DFT results

At the r2SCAN level, HfV2O6 (C222) (-3% biaxial strain in the (100) plane) shows a net magnetization of 0.22 μB/atom.
According to PET-OMAD-S (machine-learned potential), Ti3VC2N2 (R-3m) has an elastic stiffness constant C44 of 198.8 GPa.
According to PBEsol, InGaNSb (R3m) (-0.8% uniaxial strain along [0001]) has an a-axis length of 3.886 Å, a lattice constant c of 19.61 Å, a mass density of 6.221 g cm⁻³, a ⟨dNN⟩ of 2.180 Å, a shortest center-to-vertex distance in the Sb coordination polyhedron of 2.561 Å and a d_max from Sb to its first coordination shell of 2.844 Å.
At the PET-MAD-S 1.6 (machine-learned potential) level, a nanosheet of PdPtSe2S2 (ε_biax = -0.8% in plane) shows an energy difference ΔE with respect to the unstrained lattice of 1.478 meV per atom and a mean normal membrane stress (tension positive) of -1.115 N/m.
At the PBE level, SnAuNi2 (Fm-3m) shows a formation enthalpy of -0.10 eV atom⁻¹.
According to PBEsol, YCu4Al8 (I4/mmm) (+1.5% biaxial strain in the (001) plane) has an atomic volume of 15.3 Å³ per atom.
According to PBEsol, Nb6CN2 (P-3m1) (under biaxial strain of -2% in the (0001) plane) (remark: doubtful: the average over energy may be far from the value at the Fermi level itself, and can even change the other way) has a D(E) averaged from about 0.2 eV below to about 0.2 eV above EF of 0.416 states/eV per atom.
At the LDA level, Ge3SSeTe (P3m1) (under biaxial strain of -1.5% in the (11-20) plane) shows an atomic volume of 21.5 Å³ per atom.
At the PBE level, KGdIr2Se6 (P4/mmm) (-1.2% biaxial strain in the (001) plane) shows a D(E) averaged from about 0.2 eV below to about 0.2 eV above EF of 0.822 states/eV per atom, a spin polarisation in the vicinity of the Fermi level of -3.27 % and an average in-plane stress (σxx + σyy)/2 (tensile > 0) of -1.175 GPa.
At the PBE+D3(BJ) level, PtTiS4 (P2/m) shows a formation enthalpy of -0.85 eV atom⁻¹.
At the WC level, InLiO2 (P-6m2) shows a CBM effective mass of 0.14 m0.
At the LDA level, Ga4TeSe3 (P3m1) shows a calculated electronic band gap of 0.27 eV.
At the PBE level, Ni3PdFe3Mn (P4mm) (remark: doubtful) shows a D(E) averaged from about 0.2 eV below to about 0.2 eV above EF of 0.759 states/eV per atom and a spin polarisation in the vicinity of the Fermi level of -52.46 %.
At the rigid-ion Morse (force field) level, pyrite-type GeO2 (remark: without LO-TO splitting) shows a highest Γ-point phonon frequency of 916 cm^-1. As measured, GeO2 (rutile, P42/mnm) has a highest zone-centre phonon of 870 cm⁻¹ (single crystal, nonpolarized backscattering Raman).
According to HSE06, a nanosheet of BiSbI6 (uniaxial Δa/a0 = -2%, with a the shortest lattice vector) has a calculated minimum direct band gap of 3.030 eV.
At the PBE level, TaNbSe5 (Cm) shows a mean radius of the first coordination shell around the selenium site of 2.482 Å.
At the PBEsol level, CoNi3Ge2Si2 (Pm) shows an a-axis length of 5.284 Å, a b-axis length of 3.263 Å, a lattice constant c of 5.728 Å, a mass density of 7.338 g cm⁻³, a ⟨dNN⟩ of 2.289 Å and a β (conventional cell) of 90.06 deg.
According to MACE-MPA-0 (machine-learned potential), Ru2Pt2GeSi3 (Pm) has a modulus of rigidity (Hill average) of 69.56 GPa and an E_VRH of 184.0 GPa.
According to PBE, BiYO4 (I4_1/amd) has a CBM effective mass of 0.23 m0.
At the PBE level, K4HgCS (R3m) (+2% biaxial strain in the (0001) plane, other dimensions held) shows an energy difference ΔE with respect to the unstrained lattice of 3.902 meV per atom and an average in-plane stress (σxx + σyy)/2 (tensile > 0) of 0.972 GPa.
According to LDA, R8 Si (R-3) has an atomic volume of 17.6 Å³ per atom. Measurements on Si (Fd-3m) find a volume of 20.02 Å³/atom (300 K, diffraction).
According to optB88-vdW, AlInAsCl (R3m) has a formation enthalpy of -0.57 eV atom⁻¹.
At the PET-OMAD-S (machine-learned potential) level, ordered Sn0.75Si0.25S2 (R-3m) (remark: without LO-TO splitting) shows a highest Γ-point phonon frequency of 401 cm^-1.
According to optB88-vdW, MgCrO4 (Cmcm) (-2% uniaxial strain along [001]) has a CBM effective mass of 2.74 m0.